Computed values

Q: What does AM05 give for MgTiGa2 [P4/mmm]?
A: The volume is 15.9 Å³/atom.

Q: What does MACE-MPA-0 (machine-learned potential) give for ZrTaMo2 [Fm-3m]?
A: The volume is 17.8 Å³/atom.

Q: What does LDA give for TaO [R-3m, #166] (at p = 16 GPa)?
A: The volume is 10.0 Å³/atom.
Measurements on TaO (Fm-3m) at ambient pressure find a volume of 10.81 Å³/atom (diffraction).

Task: estimate the OFR2 result for CrB-type NbB.
Answer: volume 11.3 Å³/atom
Measurements on it find a volume of 11.39 Å³/atom (diffraction).

Q: What does r2SCAN give for rock-salt CdO?
A: The volume is 13.0 Å³/atom.
Experiment gives CdO (Fm-3m) a volume of 12.94 Å³/atom (diffraction).

Q: What does vdW-DF2 give for Sn$_4$SrS$_5$ [Immm, #71]?
A: The volume is 28.1 Å³/atom.

Task: estimate the PBEsol result for CdAgKS$_2$ [P2/c, #13].
Answer: volume 25.5 Å³/atom

Q: What does r2SCAN give for CuRbCs$_4$O$_2$Te [P4/mmm, #123]?
A: The volume is 36.8 Å³/atom.

Q: What does r2SCAN give for PdPtCo$_2$Si$_2$ [P4mm, #99] (under uniaxial strain of +2.25% in the [110] direction)?
A: The volume is 12.7 Å³/atom.

Q: What does PET-MAD-S 1.6+D3(BJ) (machine-learned potential) give for MgTe [R-3m, #166]?
A: The volume is 32.3 Å³/atom.
Measurements on MgTe (P63mc) find a volume of 32.42 Å³/atom (diffraction).

Task: estimate the PBEsol result for KSe [Cmce, #64].
Answer: volume 33.5 Å³/atom

Q: What does N12 give for CaLuCo2Ge2 [C2/m]?
A: The volume is 17.3 Å³/atom.

Q: What does CHGNet 0.3.0 (machine-learned potential) give for tetragonal YC2 [I4/mmm] (+1% uniaxial strain along [110])?
A: The volume is 14.2 Å³/atom.
Measurements on unstrained YC2 (I4/mmm) find a volume of 13.95 Å³/atom (diffraction).

Task: estimate the r2SCAN+rVV10 result for InFeLa$_3$ [P4mm, #99].
Answer: volume 28.6 Å³/atom

Q: What does BEEF-vdW give for AgY$_2$RbS$_4$ [P-6m2, #187]?
A: The volume is 25.2 Å³/atom.

Q: What does HISS give for AlGa$_3$As$_3$Sb [R3m, #160]?
A: The volume is 23.9 Å³/atom.

Q: What does PET-OMAD-S (machine-learned potential) give for In$_5$N$_2$PAs$_2$ [R3m, #160]?
A: The volume is 22.1 Å³/atom.

Task: estimate the MACE-MPA-0 (machine-learned potential) result for Pt$_4$IrCo [C2/m, #12].
Answer: volume 14.8 Å³/atom

Task: estimate the PBEsol result for ZnBeSe$_2$ [P3m1, #156] (under uniaxial strain of -4.5% in the [0001] direction).
Answer: volume 19.2 Å³/atom

Q: What does OFR2 give for MgBaAs$_2$ [P-6m2, #187]?
A: The volume is 27.3 Å³/atom.

Task: estimate the r2SCAN result for Cd$_6$TeS$_5$ [P1, #1].
Answer: volume 23.9 Å³/atom

Q: What does HSE06 give for PbSnNb$_{10}$ [C2/m, #12]?
A: The volume is 18.5 Å³/atom.

Q: What does Stillinger-Weber (force field) give for Zn5S3SeTe [R3m]?
A: The volume is 22.3 Å³/atom.

Q: What does r2SCAN0 give for Mo$_2$CaO$_4$ [I4$_1$/amd, #141]?
A: The volume is 12.2 Å³/atom.